First-principles data

With r2SCAN, we obtain for CdCu2SiTe4 [No. 82] a formation energy of -0.2 eV per atom. With r²SCAN+rVV10, we obtain for Li3Ti4NiPt3In3Sn [Cm] a ρ of 9.11 g/cc, an energy above the lowest-energy combination of other phases of 35 meV per atom and an atomisation energy per atom of 4.63 eV per atom. With r²SCAN+U, we obtain for inverse trirutile Cr2O6W a B_0 of 233 GPa. Calculations on AlCr2Ga2La3O12 [No. 122] with r2SCAN yield a MFP below which phonons contribute 50% of κ_lat at room temperature (r²SCAN, BTE) of 250.8 nm and a four-phonon scattering fraction for heat-carrying modes at room temperature from the Boltzmann transport equation with r2SCAN of 2.7 %. With r2SCAN, we obtain for LuPb3 [No. 221] a ρ of 11.77 g/cc, an energy above the lowest-energy combination of other phases of 42 meV per atom, an atomisation energy per atom of 3.42 eV per atom and a total density of states (TDOS) at E_F of 0.62 per eV per atom. With r2SCAN, we obtain for As2CuYZn [No. 156] a magnetization M of 0.0 μB per atom. Calculations on B2Mg2O12TeZr2 (100) [No. 5] with r2SCAN yield a surface energy γ of 1.4 J/m². With r²SCAN+rVV10, we obtain for HgIn (01-12) [No. 166] a surface energy γ of 0.5 J/m². With r2SCAN, we obtain for AsGd2O2 [No. 64] a shear modulus of 26 GPa and a Young's modulus of elasticity of 69 GPa. Calculations on Ca2NiCuH6 [Fm-3m] (spin-orbit: if heavy) with phonons alone in r²SCAN, at 300 K yield a ρ_ph(300 K) of 6.42 uOhm cm and an electron mean free path λ at room temperature (r2SCAN, with any SOC correction) of 31.1 nm. With r2SCAN, we obtain for Na2ZnSnGe4 [I-42d] a ρ of 4.84 g/cc and an atomisation energy per atom of 2.92 eV per atom. Calculations on BiCd2I4Sb [No. 160] (temperature: 600, bands: hse06, carriers: electrons, doping: 19) with strained cells' stresses (r²SCAN+rVV10) yield a P-wave modulus M as provided to AMSET of 32 GPa. With r2SCAN, we obtain for matlockite-type BrFPb a formation energy of -1.9 eV per atom. With the Boltzmann equation for a metal (r²SCAN, scaled by Ziman's formula, with PBEsol's spin-orbit correction), we obtain for ordered Ta0.5Nb0.5C [No. 166] (spin-orbit: if heavy) a phonon-limited resistivity at 77 K from the Ziman formula (r2SCAN, including any spin-orbit correction) of 3.25 uOhm cm. Calculations on YZnSi [P-6m2] (spin-orbit: if heavy) with r2SCAN yield a ρ(300 K) for 8 nm × 8 nm wire (r2SCAN, SOC-corrected where applicable) of 34.2 uOhm cm. Calculations on GeSbScTe4 [No. 62] (temperature: 900, bands: hse06, doping: 19) with Boltzmann transport at a constant relaxation time (r²SCAN's bands fitted to HSE06's, with spin-orbit coupling) yield a CRTA Seebeck coefficient α at n_h = 10¹⁹ cm⁻³ and T = 900 K of 285 uV/K, a transport effective mass at a hole density of 10¹⁹ cm⁻³ and 900 K of 0.35 m₀, a hole Fermi-surface complexity factor (carrier density 10¹⁹ cm⁻³, T = 900 K) of 2.1, a p-type power factor maximised over carrier concentration at 900 K for a 10 fs scattering time of 24.5 μW/(cm K²), a peak thermoelectric power factor (PF) for holes along the most favourable axis at 900 K with a constant relaxation time of 10 fs of 49.2 μW/(cm K²) and a ratio of the maximum p-type power factor along the best axis to the worst-axis power factor at the same carrier concentration and 900 K of 7.2. Calculations on Al2FeO12P3 [No. 2] (temperature: 300) with Boltzmann equation in PET-OMat, on a structure that the potential relaxed and DFT didn't (remark: without scattering by spins) yield a phononic thermal conductivity κ_ph parallel to the crystallographic b axis at room temperature from the BTE with a machine learning potential (MLP) of 4.64 W m-1 K-1 and a lattice thermal conductivity along the c axis at room temperature (BTE, MLIP) of 4.48 W m-1 K-1. With r2SCAN, we obtain for scheelite LuNbO4 a cell volume per atom of 12 Å³ per atom. Calculations on CuNaS2 [No. 12] with r2SCAN yield a ρ of 3.01 g/cc, an energy above the lowest-energy combination of other phases of 60 meV per atom, an atomisation energy per atom of 3.33 eV per atom and a total density of states (TDOS) at E_F of 0.17 per eV per atom. With Boltzmann equation in PET-MAD, on a structure that the potential relaxed and DFT didn't, we obtain for K2MgO7V2 [No. 113] (temperature: 300) an average lattice thermal conductivity at room temperature from the Boltzmann transport equation with a machine-learned potential of 1.03 W m-1 K-1, a lattice thermal conductivity along the most conductive direction at room temperature from the Boltzmann transport equation with a machine-learned potential of 1.26 W m-1 K-1, a lowest principal lattice thermal conductivity (LTC) at room temperature from a phonon BTE calculation with a machine learning potential (MLP) of 0.56 W m-1 K-1, a highest-to-lowest directional ratio of lattice thermal conductivity κ_l at room temperature obtained by solving the BTE with a machine learning potential (MLP) of 2.26, an average isotopically pure lattice thermal conductivity at room temperature (BTE, machine-learning potential) of 1.03 W m-1 K-1 and an average phonon linewidth-to-frequency ratio at room temperature from the Boltzmann transport equation with a machine-learned interatomic potential of 7.29 %. With Boltzmann equation in PET-MAD, on a structure that the potential relaxed and DFT didn't, we obtain for Ba2LaN4P [No. 11] (temperature: 300) an off-diagonal share of the lattice thermal conductivity at room temperature in an MLIP-based BTE calculation of 6.16 %, a τ_4ph⁻¹/τ_tot⁻¹ for heat-carrying phonons at room temperature (machine-learned potential, Boltzmann equation) of 4.3 %, a MLIP-BTE mean free path Λ_50 at 50% thermal conductivity accumulation at room temperature of 18.2 nm, a MLIP lattice thermal conductivity in the a direction at room temperature from the phonon BTE of 1.96 W m-1 K-1, a phononic thermal conductivity κ_ph parallel to the crystallographic b axis at room temperature from the BTE with a machine learning potential (MLP) of 3.34 W m-1 K-1 and a lattice thermal conductivity along the c axis at room temperature (BTE, MLIP) of 1.54 W m-1 K-1. With r²SCAN+D4, from the optical spectrum, we obtain for CdI2-type IrTe2 (wavelength: 633, thickness: 10) a plasma frequency of the conduction electrons of 4.98 eV. Experimentally, it has a plasma energy of 4.84 eV (roughly, in the basal plane, at 300 K, by optical reflectance, on a single crystal). With G0W0 from r²SCAN, we obtain for PtZn4 [No. 229] a G0W0 electron lifetime at 2 eV of 13.6 fs, a G₀W₀ IMFP for 2 eV electrons of 13.0 nm, a G₀W₀ IMFP for 5 eV electrons of 2.9 nm, a quasihole lifetime at 2 eV from one-shot GW of 11.1 fs and a hot-hole inelastic mean free path λ_h at 2 eV from one-shot GW of 7.9 nm. With r2SCAN, we obtain for As3Os [No. 204] a formation energy of -0.1 eV per atom.